Simulation summary

ZnS (001) surface (P42/mnm), 11.4 Å film
functional: PBE+D3(BJ)
calculated Eg (direct): 2.455 eV
measured: bulk ZnS (sphalerite, F-43m): band gap = 3.6 eV

Ga3Se2S (Cm), freestanding sheet, 1 layer
functional: HSE06@PBE
calculated Eg (direct): 3.087 eV

ZrNF (P21/c), (001) surface, 7.9 Å film
functional: DFT (PBEsol)
calculated Eg (direct): 1.516 eV

2H-SnS2, freestanding sheet, 4 layers
functional: PBE+D3(BJ)
calculated Eg (direct): 1.685 eV
measured: bulk SnS2 (CdI2 type, P-3m1): smallest direct gap = 2.88 eV (single crystal, forbidden direct transitions, optical absorption)

Cd2SeTe (11-20) surface (P3m1), 4.4 Å film
functional: r2SCAN meta-GGA
calculated Eg (direct): 2.581 eV

LiYNCl (R3m)
functional: DFT (PBE)
calculated Eg (direct): 3.484 eV

Sn2PtS3Se3 (Cm)
functional: r2SCAN+rVV10
calculated Eg (direct): 1.448 eV

InN (110) surface (F-43m), 10.6 Å film
functional: DFT-LDA
calculated Eg (direct): 0.450 eV
measured: bulk InN (zincblende, F-43m): band gap = 0.61 eV (direct)

rutile SnO2 (100) surface, 7.2 Å film
functional: HSE06 hybrid DFT
calculated Eg (direct): 3.357 eV
measured: bulk SnO2 (tetragonal, P42/mnm): band gap = 3.6 eV

hexagonal La2O3 (P-3m1)
functional: PW91
calculated Eg (direct): 3.968 eV
measured: La2O3 (C-form, Ia-3): optical gap = 5.6 eV (film, onset of strong absorption, UV absorption edge)

AlGa2As3 (11-20) surface (P3m1), 6.0 Å film
functional: HSE06@PBE
calculated Eg (direct): 1.265 eV

zircon (ZrSiO4), (110) face, 7.0 Å film
functional: HSE06@PBE
calculated Eg (direct): 6.341 eV

Hf2ZrS6 (C2/m), freestanding sheet, 2 layers
functional: PBE+rVV10L
calculated Eg (direct): 1.164 eV

r-BN (R3m), freestanding sheet, 4 layers
functional: r2SCAN+rVV10
calculated Eg (direct): 4.943 eV
measured: BN (hexagonal (h-BN), P63/mmc): smallest direct gap = 6.45 eV (film, doped, 300 K, photocurrent excitation spectroscopy)

BiSbS3 (Cm)
functional: HSE06@PBE
calculated Eg (direct): 1.602 eV

CaMgC2N4 (C2/m)
functional: HSE06@PBE
calculated Eg (direct): 5.577 eV

SiO2, (001) surface slab, about 9 Å thick, with Se for the outermost O
functional: PBE+D3
calculated Eg (direct): 2.423 eV

InAlN2 (P3m1), (11-20) surface, 5.0 Å film
functional: DFT-LDA
calculated Eg (direct): 0.647 eV
measured: Al0.5In0.5N (alloy, wurtzite, P63mc): optical gap = 2.56 eV (film, sputtered on sapphire, degenerate n-type 10^20-10^21 cm-3, Burstein-Moss shifted)

3C-SiC (110) surface (F-43m), 20.1 Å film, hydrogen-capped
functional: DFT (PBEsol)
calculated Eg (direct): 1.477 eV
measured: bulk SiC (3C, F-43m): smallest direct gap = 5.8 eV (X5v-X1c critical point transition, assigned with band calculation, reflectivity)

InGaSe2 (P3m1), freestanding sheet, 4 layers
functional: r2SCAN+D3(BJ)
calculated Eg (direct): 0.946 eV

rhombohedral perovskite LaGaO3 (11-20) surface, 8.4 Å film
functional: DFT (PBE)
calculated Eg (direct): 2.662 eV
measured: bulk LaGaO3 (Pnma): band gap = 4.4 eV

BiSbSe3 (R3m), sheet, 3 layers
functional: rev-vdW-DF2
calculated Eg (direct): 0.303 eV

In2Ga3PAs4 (100) surface (I-4m2), 6.1 Å film
functional: DFT (PBEsol)
calculated Eg (direct): 0.732 eV

Ge2SeTe (P21/m), sheet, 2 layers
functional: HSE06@PBE
calculated Eg (direct): 1.192 eV

CdZnSe2 (11-20) surface (R3m), 4.1 Å film
functional: HSE06@PBE
calculated Eg (direct): 3.047 eV
measured: bulk CdZnSe2 (alloy, F-43m): band gap = 2.1 eV (experimental value quoted from Adachi's 2009 compilation)

ZrSnS4 (P2/m), sheet, 3 layers
functional: DFT-LDA
remark: doubtful: the gap is so narrow that the bands may be crossed or inverted
calculated Eg (direct): 0.753 eV

rock salt SrO (001) surface, 15.6 Å film
functional: HSE06@PBE
calculated Eg (direct): 3.818 eV
measured: bulk SrO (NaCl structure, Fm-3m): smallest direct gap = 5.79 eV (2 K, at X)

Pb2SSe (11-20) surface (R-3m), 4.3 Å film
functional: HSE06 hybrid DFT
calculated Eg (direct): 2.470 eV
measured: bulk PbS0.5Se0.5 (alloy, Fm-3m): band gap = 0.33 eV (300 K)

Pb2SnSe3 (11-20) surface (P-3m1), 4.3 Å film
functional: HSE06 hybrid DFT
calculated Eg (direct): 2.011 eV
measured: Pb2SnSe3 (alloy, Fm-3m): band gap = 0.1 eV (film, doped, 2 K, infrared Landau-level magneto-spectroscopy)

zinc-blende CdSe (F-43m), (110) surface, 12.9 Å film
functional: PBE0@PBE
calculated Eg (direct): 2.649 eV
measured: bulk CdSe (zincblende, F-43m): band gap = 1.7 eV (300 K)

Janus SnSSe, freestanding sheet, 3 layers
functional: HSE06 hybrid DFT
calculated Eg (direct): 1.728 eV

orthorhombic MgSiN2 (Pna21)
functional: r2SCAN meta-GGA
calculated Eg (direct): 5.008 eV
measured: MgSiN2 (Pna21): smallest direct gap = 6.35 eV (film, optical transmittance)